DFT results

TiMn2Pt3 (Cmmm), (010) face, 5.9 Å film | LDA (remark: not the ground state) | calculated electronic band gap: 0.00 eV
NiSn2 (Pnma), (010) face, 4.0 Å film | HSE06 | calculated electronic band gap: 0.00 eV
potassium tetrafluoropalladate(II) (C2/m) | HSE06 | calculated electronic band gap: 4.29 eV
ZrMnIn3 (P2/m) | HSE06 (remark: not the ground state) | calculated electronic band gap: 0.00 eV
Mg2Al2S2Se3 (P-3m1), sheet, 2 layers | HISS | calculated electronic band gap: 2.79 eV
K2MnHgCl6 (P-1) | GAM (remark: not the ground state; doubtful: the cells may differ in a second way, such as a distortion that only some of them made, so their differences needn't come from the stated change) | calculated electronic band gap: 1.55 eV
NaAgPbSe2 (P2/c) | PBEsol | calculated electronic band gap: 0.65 eV
ordered AgTa0.25Nb0.75O3 (Im-3m) | evGW0@r2SCAN | calculated electronic band gap: 2.75 eV
Y2Pt2Bi (P4/mbm), (100) face, 3.9 Å film | HSE06 | calculated electronic band gap: 0.00 eV
CuNiO2 (C2/m), (100) surface, 4.8 Å film | r2SCAN (remark: doubtful) | calculated electronic band gap: 0.55 eV [measured: CuNiO2 (phase not stated): band gap 2.4 eV (sol-gel film, grain size 115 nm)]
Ge2Sb2Se5 (P-3m1) | HSE06@PBE | calculated electronic band gap: 0.45 eV
Ba3CoC4 (P-1) | PBEsol+DMFT | calculated electronic band gap: 0.00 eV
Y4Ru2Ag, (0001) film, about 8 Å thick (on the ordered crystal's own axes), with La for the outermost Y | LDA | calculated electronic band gap: 0.00 eV
In2AlP3 (Cmc21), (110) surface, 8.0 Å film | HSE12 | calculated electronic band gap: 2.84 eV
Sr5Nb4O15 (P-3m1) | PBEsol | calculated electronic band gap: 2.63 eV [measured: Sr5Nb4O15 (P-3c1): optical gap 4.04 eV (at an unstated temperature, from the onset of diffuse reflectance, on a powder)]
HfPdSi (P21/m), (010) face, 3.9 Å film | HSE06 | calculated electronic band gap: 0.49 eV